DFT results

With HSE06, we obtain for the (010) orthorhombic MgCd₂Se₃ surface in No. 44 (t_film = 19.2 Å) a calculated min. direct gap of 2.380 eV. Calculations on the (100) surface of SrIr2As2 in I4/mmm (6.1 Å film) with TM yield a near-Fermi-level density of states (DOS, window half-width ≈ 0.2 eV) of 0.547 states/eV per atom. With SOGGA11, we obtain for a neutral vacancy on the scandium sublattice in tetragonal Mg₂Sc₂Au₂AgZn in No. 115 (calculated in a cell of 32 atoms) a near-Fermi-level density of states (DOS, window half-width ≈ 0.4 eV) of 0.549 states/eV per atom. Calculations on the (10-10) surface of Ru3PtGa4 in R-3m (4.9 Å film) with PBEsol yield an electron work function of 4.87 eV. Calculations on the (100) orthorhombic PdCu₅ surface in No. 65 (t_film = 3.7 Å) with r2SCAN yield a near-Fermi-level density of states (DOS, window half-width ≈ 0.2 eV) of 0.304 states/eV per atom. Calculations on the (100) orthorhombic Sc₂Ag₃Ga₂ surface in No. 65 (t_film = 10.3 Å) with HSE06 (remark: doubtful: it includes the strain energy of another functional's geometry) yield a surface formation energy of 1.09 J/m^2. Calculations on neutral boron at an interstitial site in monoclinic TiAg₂Cu₃Al₄ in No. 8 (supercell size: 30 atoms, reference: pure elements) with PBEsol yield an E_f of 1.05 eV. Calculations on a neutral U-on-Ru antisite in URuGa5 in P4/mmm (28-atom cell, from the pure elements) with PBEsol (remark: doubtful) yield an E_f of 4.35 eV. With HSE06, we obtain for a zinc dopant on an aluminum site in monoclinic ordered In₀.₆Al₀.₄P in No. 12 (1 out of 6) a near-Fermi-level density of states (DOS, window half-width ≈ 0.4 eV) of 0.373 states/eV per atom. With LDA, we obtain for SrY2Ni4Ga2 in C2/m a near-Fermi-level density of states (DOS, window half-width ≈ 0.2 eV) of 0.625 states/eV per atom. Calculations on an iron dopant on a tantalum site (site 3 of 3) in alpha-pentatantalum trisilicide in No. 140 (dopant: Fe, 5%) with HISS yield a near-Fermi-level density of states (DOS, window half-width ≈ 0.4 eV) of 0.255 states/eV per atom, a spin polarisation of the electronic states near the Fermi level of -0.16 %, a total magnetic moment per cell of 3.733 μ_B and a maximum spin magnetic moment on a single atom of 3.367 μ_B. With r²SCAN+SOC, we obtain for the (001) surface of PtSbAs in P21/c (12.5 Å film) a near-Fermi-level density of states (DOS, window half-width ≈ 0.2 eV) of 0.228 states/eV per atom. Calculations on the (100) tetragonal ordered GaP₀.₂As₀.₈ surface in No. 119 (t_film = 4.0 Å) with PBEsol yield a calculated bandgap energy of 1.49 eV. In experiments on bulk GaP0.2As0.8 (alloy, F-43m), the band gap is 1.62 eV (300 K). With r2SCAN, we obtain for substitutional gold in gray antimony (Sb) (dopant: Au, 6.25%) an a-axis lattice constant of 4.284 Å, a unit-cell parameter c of 11.23 Å, a mean distance between the dopant and its 6 nearest neighbours of 2.974 Å and a relative variation of the volume per atom of -5.816 %. With mBEEF, we obtain for a sheet of Pt3TeSe5 in R3 (1 layer) (remark: doubtful) a conduction band minimum below the vacuum level of 4.57 eV. With SOGGA, we obtain for neutral bismuth on the iodine site in a sheet of ordered BiOBr₀.₅I₀.₅ (supercell size: 24 atoms, reference: pure elements) (remark: doubtful: it includes the strain energy of another functional's geometry) an E_f of 3.34 eV. With rVV10, we obtain for an atomically thin sheet of orthorhombic ZrGeSSe₃ in No. 36 (1L) an IP of 5.35 eV. With MVS, we obtain for a zirconium dopant on a hafnium site in trigonal Hf₃Ti₃GeSi₂ in No. 157 (1 out of 9) a near-Fermi-level density of states (DOS, window half-width ≈ 0.4 eV) of 0.526 states/eV per atom. Calculations on a calcium dopant on a strontium site in triclinic Sr₂Pt₂Sn in No. 2 (1 out of 12) with r2SCAN yield a near-Fermi-level density of states (DOS, window half-width ≈ 0.4 eV) of 0.456 states/eV per atom. With r2SCAN, we obtain for HfTi5AlC3 in R3m an a-axis lattice constant of 3.068 Å and a unit-cell parameter c of 50.51 Å. With PBEsol, we obtain for orthorhombic ordered Hf₀.₅ZrTi₀.₅N in No. 38 a lowest ω_opt(Γ) (< 0 if imaginary) of 47.50 cm⁻¹. With optB88-vdW, we obtain for a neutral vacancy on the zinc sublattice in tetragonal Ca₆ZnGa in No. 139 (supercell size: 32 atoms, reference: pure elements) an E_f of 1.02 eV. With DD-RSH-CAM, we obtain for monoclinic KCN₅O₂ in No. 9 a calculated bandgap energy of 6.61 eV. Calculations on a rhodium dopant on a copper site in triclinic cupric tungstate (1 out of 4) with PBEsol (remark: not the ground state) yield a substitution energy E_sub of -0.37 eV.